Simulation summary

Mg2Cr2S5 (space group C2/m)
functional: r²SCAN+rVV10
cell volume per atom: 17.8 A^3/atom

Li3FeO4 (space group P2/c)
functional: r²SCAN+U
shear modulus G: 77 GPa
Young's modulus E: 184 GPa

Cu2Pd3Te4 (space group P-3m1)
functional: r²SCAN+rVV10
cell volume per atom: 20.6 A^3/atom

Ga2SiO3 (space group P1)
functional: r2SCAN
mass density: 4.13 g cm⁻³
decomposition energy (negative if stable): 70 meV atom⁻¹
cohesive energy: 5.18 eV per atom
DOS at the Fermi level: 0.05 per eV per atom

In3WO6 (space group R-3)
functional: r2SCAN
theoretical minimum direct energy gap: 0.63 eV

BaLa3Y2ScHfO12 (space group P1), (001) surface
functional: r2SCAN
remark: may be polar
surface energy γ: 1.22 J/m2

Sr3V2O8 (space group R-3m)
functional: r2SCAN
net spin moment: 0.00 Bohr magnetons per atom

GdFeO3-type lanthanum titanium trioxide
functional: r²SCAN+U
largest altermagnetic band splitting: 0.03 eV
avg. altermagnetic splitting ΔE_avg: 0.009 eV
stabilization energy of the best altermagnetic state over the best non-altermagnetic state: 2.2 meV per magnetic atom

Ba2Mn2Fe7GaO16 (space group Pc)
functional: r²SCAN+U
cell volume per atom: 13.0 A^3/atom

ruthenium(IV) oxide (space group Pbcn)
functional: r2SCAN
bulk modulus B0: 252 GPa
measured: RuO2 (phase not stated): bulk modulus 270 GPa (isothermal)

Fe32AsS31 (space group P4mm)
functional: derived from a Pourbaix diagram (r²SCAN, with tabulated energies of ions and oxides)
largest thermodynamic driving force for aqueous decomposition at pH 0 over the −0.2 to 0.2 V potential window, normalized per Fe atom: 0.86 eV

GeTeS (space group I4/mmm)
functional: r²SCAN+rVV10
mass density: 4.72 g cm⁻³
decomposition energy (negative if stable): 206 meV atom⁻¹
cohesive energy: 3.23 eV per atom
DOS at the Fermi level: 0.28 per eV per atom
measured: GeTeS (α): density 5.1 g/cm³